First-principles data

| Crystal | Symmetry | System | Functional | Remark | Result | measured |
|---|---|---|---|---|---|---|
| Ga2BSbAs2 | P3m1 | (11-20) surface, 7.8 Å film | PBEsol | - | E$_{vac}$ − E$_{CBM}$ 4.26 eV | - |
| CdHgSb$_{2}$S$_{4}$Cl$_{2}$ | Pmn2$_{1}$, orthorhombic | - | PBEsol | doubtful: it includes the strain energy of another functional's geometry | ΔH$_{f}$ -0.52 eV atom⁻¹ | - |
| bismuth antimonide | Pm$\bar{3}$m, cubic | - | PBEsol | - | cell volume per atom 28.1 Å3/atom | - |
| Pb2CdAs2 | Cmc21 | (100) surface, 4.5 Å film | PBEsol | - | valence band maximum below the vacuum level 3.79 eV | - |
| fluorite-type platinum dialuminide | Fm$\bar{3}$m, cubic | - | LDA | - | density of states within about 0.4 eV of the Fermi energy 0.390 states/eV per atom | - |
| 1T-PtSe2 | P-3m1 | sheet, 3 layers | PBE+D3(BJ) | - | cleavage energy 0.74 J m-2 | - |
| ZnIn$_{2}$ | I4/mcm, tetragonal | - | PET-OMat-S (machine-learned potential) | - | elastic tensor component C$_{11}$ 43.65 GPa; elastic tensor component C$_{12}$ 29.57 GPa; elastic tensor component C$_{13}$ 35.17 GPa; elastic tensor component C$_{33}$ 61.30 GPa; elastic tensor component C$_{44}$ 4.63 GPa | - |
| InGa$_{2}$N$_{3}$(100) slab | Cmc2$_{1}$, orthorhombic | 5.0 Å thin film | PET-OMAD-S+D3(BJ) (machine-learned potential) | - | surface energy per unit area 2.15 J m-2 | - |
| ScIn$_{2}$AlGa$_{2}$N$_{6}$ | Cm, monoclinic | - | PBE | - | harmonic mean of the directional hole effective masses 0.714 m_0; Hill shear modulus 66.56 GPa; E$_{VRH}$ 173.8 GPa; ω$_{max}$(Γ) of the simulation cell 698.3 cm^-1; ΔH$_{mix}$ relative to ScIn$_{2}$Ga$_{3}$N$_{6}$ (Cm) and ScIn$_{2}$Al$_{3}$N$_{6}$ (Cm) -0.471 meV per atom; Hill-averaged Poisson ratio 0.305 | - |
| Al$_{3}$GaO$_{6}$ | R3, rhombohedral | substitutional silicon impurity at the gallium site, 1 out of 4 | PBE | - | a 4.878 Å; unit-cell edge length c 13.27 Å; ⟨d$_{NN}$⟩ (dopant site, 6-fold coordination) 1.862 Å; volumetric strain based on volume per atom 0.386 % | - |
| Sr5Sb2PO12 | P-1 | - | TPSS | doubtful: it includes the strain energy of another functional's geometry | ΔH$_{mix}$ relative to Sr$_{5}$Sb$_{3}$O$_{12}$ (P$\bar{1}$) and Sr$_{5}$P$_{3}$O$_{12}$ (P$\bar{1}$) 88.55 meV per atom | - |
| La$_{2}$ScTl$_{9}$ | P$\bar{3}$m1, trigonal | - | PBEsol | - | cell volume per atom 26.4 Å3/atom | - |
| InAl$_{2}$P$_{2}$As | Imm2, orthorhombic | - | PET-OMat-S (machine-learned potential) | - | lowest Γ-point phonon frequency excluding acoustic modes (imaginary reported as negative) 79.24 cm^-1 | - |
| SnGe2S5O | P1 | - | PBE | - | calculated energy band gap 1.36 eV | - |
| Hf3S5Se | Cm | - | SevenNet-0+D3(BJ) (machine-learned potential) | without LO-TO splitting | highest Γ-point phonon frequency 333 cm^-1 | - |
| CoFe | - | (100) slab, roughly 8 Å in thickness, outermost Fe sites occupied by Mn | PBE | - | density of states within about 0.2 eV of the Fermi energy 0.860 states/eV per atom; largest local spin magnetic moment μ$_{spin}$ 3.772 μB | - |
| W$_{3}$Re(010) slab | Immm, orthorhombic | 8.9 Å thin film | LDA | - | vacuum work function 5.21 eV | - |
| InGa$_{4}$As$_{5}$ | R3m, rhombohedral | - | MACE-MPA-0 (machine-learned potential) | - | cell volume per atom 24.9 Å3/atom | - |
| HfZrN$_{2}$(110) slab | P4/mmm, tetragonal | 4.5 Å thin film | PET-OMat-S (machine-learned potential) | - | surface energy per unit area 1.22 J m-2 | - |
| ditantalum pentoxide | Cmmm, orthorhombic | - | LDA | - | a 3.802 Å; b 12.90 Å; unit-cell edge length c 3.831 Å | - |
| stishovite (silicon(IV) oxide) | - | (110)-oriented surface, 12.0 Å thin film | PBE | - | calculated energy band gap 3.88 eV | bulk SiO2 (P42/mnm): optical gap 8.75 eV (single crystal, 290 K, optical absorption threshold) |
| cubic aluminium antimonide(110) slab | - | 10.9 Å thin film | LAK | - | E$_{vac}$ − E$_{CBM}$ 4.13 eV | electron affinity 3.6 eV ((110) face, photoelectric threshold minus the band gap) |
| WRuO$_{4}$(001) slab | P$\bar{4}$2$_{1}$m, tetragonal | 5.7 Å thin film | PBE | doubtful: it includes the strain energy of another functional's geometry | surface energy per unit area 1.54 J m-2 | - |
| orthorhombic molybdenum digermanide(001) slab | - | 17.1 Å thin film | PBEsol | - | vacuum work function 4.00 eV | - |